Calculated properties

r²SCAN run on Ir (Fm-3m), (310) surface, 15.8 Å slab, relaxed in the 1×1 cell, cut between atomic planes 0.61 Å apart finished: work function = 5.19 eV [observed: Ir (phase not stated): work function = 5.4 eV (value at 0 K, vacuum thermionic emission)]
r²SCAN+rVV10 run on Pd-doped Ta(110) with 0.25 ML Pd substituted in the surface layer (remark: the added element's arrangement is assumed) finished: work function = 4.55 eV
RPBE on r²SCAN+rVV10 geometries run on (111)-oriented TiN with O on every N site of the next growth layer and H attached to one of every three such O atoms (remark: an idealized termination) finished: work function = 3.35 eV
r²SCAN run on (0001) Ru surface (P6_3/mmc), 17.0 Å slab, relaxed in the 1×1 cell, cut between atomic planes 2.13 Å apart finished: work function = 5.01 eV [observed: Ru (hcp, P63/mmc): work function = 5.4 eV (single crystal, (0001) face)]
LDA on rescaled PBEsol geometries run on (501) Cu surface (Fm-3m), unreconstructed, vicinal to (100) (remark: not checked against measurements) finished: work function = 4.77 eV [observed: Cu (fcc, Fm-3m): work function = 4.65 eV (polycrystal, photoelectric)]
optB88-vdW//rev-vdW-DF2 run on (112) CuAl2 surface (I4/mcm), outer planes as cut: Al/Al2Cu2/Al/Al at depths of 0.0/0.7/1.3/2.1 Å, axes: 6.0 × 6.0 × 4.9 Å (remark: not checked against measurements) finished: work function = 4.45 eV
r²SCAN+rVV10 on rescaled PBEsol geometries run on (701) Rh surface (Fm-3m), unreconstructed, vicinal to (100) (remark: not checked against measurements; run without spin, though a magnetic state lies lower) finished: work function = 5.00 eV [observed: Rh (Fm-3m): work function = 4.98 eV (thermionic)]
optB88-vdW//rev-vdW-DF2 run on (10-12) Ni2Al3 surface (P-3m1), outer planes as cut: Al/AlNi/AlNi/Al at depths of 0.0/0.7/1.3/2.0 Å, axes: 4.0 × 4.0 × 4.9 Å (remark: not checked against measurements) finished: work function = 4.42 eV
r²SCAN+rVV10 run on Ta-doped W(110) with 0.25 ML Ta substituted in the surface layer (remark: the added element's arrangement is assumed) finished: work function = 4.93 eV
r²SCAN run on (100) RhAl surface (Pm-3m), 17.9 Å slab, with a stepped cut in a cell of 4.21 × 4.21 Å (remark: r2SCAN probably overstates the clean faces' magnetism) finished: work function = 4.19 eV
r²SCAN+rVV10//rev-vdW-DF2 run on (111) TiSi2 surface (Fddd), outer planes as cut: Ti/Si/Si/Si at depths of 0.0/0.3/1.3/1.5 Å, axes: 4.8 × 8.3 × 8.5 Å (remark: not checked against measurements) finished: work function = 3.41 eV [observed: TiSi2 (Fddd): work function = 3.95 eV]
RPBE run on Mo(110) with a 1 ML pseudomorphic Pd cap (remark: the added element's arrangement is assumed) finished: work function = 4.27 eV
optB88-vdW//rev-vdW-DF2 run on VSi2 (P6222), (10-11) surface, outer planes as cut: Si/VSi/V/VSi at depths of 0.0/0.5/1.1/1.7 Å (remark: not checked against measurements) finished: work function = 4.78 eV [observed: VSi2 (P6222): work function = 3.2 eV (298 K)]
PBEsol run on RuAl (Pm-3m), (6 5 -1) surface, unreconstructed, vicinal to (110) (remark: not checked against measurements) finished: work function = 4.76 eV
RPBE//rev-vdW-DF2 run on CuAl (C2/m), (100) surface, outer planes as cut: Al/Al/Cu/AlCu at depths of 0.0/0.3/0.5/1.5 Å, axes: 12.1 × 4.1 × 6.9 Å (remark: not checked against measurements) finished: work function = 4.17 eV
optB88-vdW//rev-vdW-DF2 run on (201) IrSi surface (Pnma), outer planes as cut: Ir/Si/Si/Ir at depths of 0.0/0.4/0.7/1.1 Å, axes: 5.6 × 3.3 × 6.3 Å (remark: not checked against measurements) finished: work function = 5.03 eV [observed: IrSi (Pnma): work function = 5.08 eV (photoemission in UHV)]
rev-vdW-DF2 run on TiSi (Pnma), (111) surface, outer planes as cut: Si/Ti/Ti/Si at depths of 0.0/0.3/0.5/0.8 Å, axes: 6.5 × 3.6 × 5.0 Å (remark: not checked against measurements) finished: work function = 4.27 eV
rev-vdW-DF2 run on ZrSi2 (Cmcm), (011) surface, outer planes as cut: Si2/Zr/Si/Si at depths of 0.0/0.5/0.7/1.1 Å, axes: 3.7 × 14.8 × 3.7 Å (remark: not checked against measurements; the surface reconstructs far from this termination) finished: work function = 4.59 eV [observed: ZrSi2 (Cmcm): work function = 3.95 eV]
r²SCAN+rVV10 on rescaled PBEsol geometries run on (221) NiSi2 surface, fluorite structure, unreconstructed, terrace ending in a whole Si-Ni-Si layer, vicinal to (111), third lowest-energy edge termination in PBEsol at midway chemical potentials, whose least coordinated atom is Si with 4 neighbours, with 1 more Si atom per period than the crystal and its terraces would have (remark: not checked against measurements) finished: work function = 4.99 eV
RPBE//rev-vdW-DF2 run on Pt2Si (I4/mmm), (211) surface, outer planes as cut: Si/Pt/Pt/Si at depths of 0.0/0.4/1.3/1.7 Å, axes: 4.0 × 4.0 × 6.0 Å (remark: not checked against measurements) finished: work function = 4.48 eV [observed: Pt2Si (I4/mmm): work function = 5.17 eV (photoemission in ultrahigh vacuum)]
optB88-vdW//rev-vdW-DF2 run on (310) PtAl2 surface (Fm-3m) (remark: not checked against measurements) finished: work function = 4.46 eV
r²SCAN+rVV10//rev-vdW-DF2 run on (110) Mo5Si3 surface (I4/mcm), outer planes as cut: Si/Mo2/Si2/Mo2 at depths of 0.0/0.1/1.1/2.1 Å, axes: 9.7 × 9.7 × 4.9 Å (remark: not checked against measurements) finished: work function = 4.58 eV
r²SCAN+rVV10//rev-vdW-DF2 run on (103) ZrAl3 surface (I4/mmm), outer planes as cut: Al/Al/Al/Al at depths of 0.0/0.4/0.8/1.2 Å, number 2 by rising energy of 2 such terminations, which differ deeper down, axes: 4.0 × 4.0 × 17.3 Å (remark: not checked against measurements) finished: work function = 4.19 eV [observed: ZrAl3 (phase not stated): work function = 3.31 eV (1400 K, approximate)]
r²SCAN+rVV10 on rescaled PBEsol geometries run on Co (P6_3/mmc), (1 1 -2 10) face, unreconstructed, vicinal to (0001) (remark: not checked against measurements) finished: work function = 4.57 eV